First-principles data

Within r²SCAN+U, LiNbO3-type PbNiO$_3$ is found to have a lead of the best altermagnetic order over the best other of 12.8 meV per magnetic atom, a mean altermagnetic splitting of 0.035 eV and a largest altermagnetic splitting of 0.20 eV.
1:2 ordered perovskite Ba$_3$MgTa$_2$O$_9$ was studied in DFT-r2SCAN, where its density equals 7.61 g/cm³, its energy above competing phases equals -69 meV/atom and its cohesive energy equals 6.60 eV/atom. As measured, it has a density of 7.637 g/cm³ (perovskite, theoretical density from lattice constants).
L10 CoPt was studied in r²SCAN+rVV10, where its formation energy equals -0.13 eV per atom.
Within DFT-PBE, MnPdF6 in R-3 is found to have a calculated least direct gap of 1.00 eV.
Al6 Li1 Tb1 in Fm$\bar{3}$m was studied in the learned potential PET-OMat, at its own relaxed structure and not DFT's, where its volume in a learned potential, at its own relaxed structure equals 18.47 Å³ per atom, its formation energy in a learned potential, at its own relaxed structures equals -0.231 eV per atom and its energy above rivals in a learned potential, at its own relaxed structures equals 34 meV per atom.
TbPd4Cd3 in P4/mmm was studied in DFT-r2SCAN (remark: 4f moments left out), where its net magnetic moment equals 0.00 μB per atom.
BaSr2Br6 in P-31m was studied in r²SCAN+rVV10, where its net magnetic moment equals 0.00 μB per atom.
Mn1 S1 in P6$_3$/mmc was studied in DFT-r2SCAN, where its volume equals 17.0 Å³ per atom. Experiment gives Mn1 S1 (F-43m) a volume of 21.95 Å³/atom (diffraction).
Bi2 Ge2 Sb2 Te5 in R$\bar{3}$m was studied in DFT-PBE, where its volume equals 31.9 Å³ per atom.
LiBa2GaS4 in P21/m was studied in DFT-HSE06, where its calculated least direct gap equals 3.24 eV. As measured, it has a band gap of 3.54 eV (diffuse reflectance).
Within DFT-HSE06, HfZrO4 in P21 is found to have a calculated band gap of 5.34 eV.
Within DFT-PBE, LaNi2Al3 in Cmcm is found to have a formation energy of -0.63 eV per atom.
B2O3-I in P3121 was studied in DFT-PBE, where its density equals 2.32 g/cm³ and its cohesive energy equals 6.74 eV/atom. Measurements on B2O3 (P3121) find a density of 2.56 g/cm³ (B2O3-I (hexagonal)) and a cohesive energy of 6.4718 eV per atom (hexagonal, 0 K).
Cu2 Ni1 Zn1 in P4/mmm was studied in DFT-r2SCAN, where its shear modulus equals 70 GPa and its Young's modulus equals 184 GPa.
Al1 La2 N1 O3 in P4/nmm was studied in DFT-r2SCAN, where its formation energy equals -2.96 eV per atom.
Within DFT-HSE06, KCH$_3$ in P6$_3$mc is found to have a calculated band gap of 3.46 eV.
B1 C2 Cs1 O6 in Cc was studied in DFT-PBE, where its density equals 3.05 g/cm³, its energy above competing phases equals 5 meV/atom and its cohesive energy equals 5.89 eV/atom.
K2Ba4S5 in P2/m was studied in DFT-HSE06, where its calculated band gap equals 2.72 eV.
Ba1 Bi1 Br1 O2 in C2/m was studied in vdW-DF3-opt2, where its volume equals 23.1 Å³ per atom.
C8 O7 P2 Sn2 in R$\bar{3}$ was studied in r²SCAN+rVV10, where its formation energy equals -1.16 eV per atom.
O7 Pb1 W2 in I4/mmm was studied in DFT-r2SCAN, where its formation energy equals -2.03 eV per atom.
LaIrGe in I41md was studied in the RPA on formation and cohesion (on PBEsol's orbitals), where its formation energy by the RPA equals -0.80 eV per atom.
Al1 Cu1 P2 Se6 in P$\bar{3}$1c was studied in r²SCAN+rVV10, where its density equals 4.67 g/cm³ and its cohesive energy equals 3.48 eV/atom.
Within r²SCAN+rVV10, RhVO4 in P-421m is found to have a density of 6.03 g/cm³, an energy above competing phases of -34 meV/atom and a cohesive energy of 5.58 eV/atom.
Within DFT-r2SCAN, B2 Rh3 in P6$_3$/mmc is found to have a net magnetic moment of 0.00 μB per atom.
B2 Ba1 F2 O3 in P31m (gap: HSE06, wavelength: 589, thickness: 500) was studied in an independent-particle absorption spectrum (r²SCAN, shifted to HSE06's gap), where its calculated height of the onset of absorption above the band gap equals 0.24 eV, its spread of the onset of absorption between polarisations equals 0.46 eV, its absorption coefficient at 589 nm equals 0.00 per μm, its limiting solar efficiency of a film 500 nm thick equals 0.0 %, its refractive index at 589 nm equals 1.64 and its birefringence at 589 nm equals 0.010.
Within r²SCAN+U+rVV10, Br7 Mo3 Se1 in P3m1 is found to have a formation energy of -0.83 eV per atom.
Al4 Be1 Si1 Ti2 in P4/mmm was studied in DFT-r2SCAN, where its density equals 3.43 g/cm³, its energy above competing phases equals 115 meV/atom, its cohesive energy equals 4.35 eV/atom and its states at Fermi level equals 0.39 per eV per atom.
Within r²SCAN+U, Nb2 O12 Sr3 V2 in Amm2 is found to have a density of 5.19 g/cm³.
C2 Na2 O5 in Amm2 was studied in DFT-HSE06, where its calculated band gap equals 6.23 eV.
Ba(OH)2·H2O in Pm was studied in DFT-PBEsol, where its volume equals 10.2 Å³ per atom.
Within r²SCAN+U, alpha-TiO is found to have a bulk modulus of 179 GPa.